First-principles data

Within DFT (PBEsol), LuPd2Sn in Fm-3m (+0.75% shear strain between [001] and [110]) is found to have a lowest optical phonon at the zone centre (negative if imaginary) of 76.10 cm⁻¹, an electron-phonon coupling constant λ of 0.768 and an electrons' mean free path at 300 K of 4.022 nm. When unstrained LuPd2Sn (Fm-3m) is measured, the electron–phonon coupling constant is 0.58 (polycrystal, by McMillan's formula, inverted McMillan formula from Tc and the Debye temperature).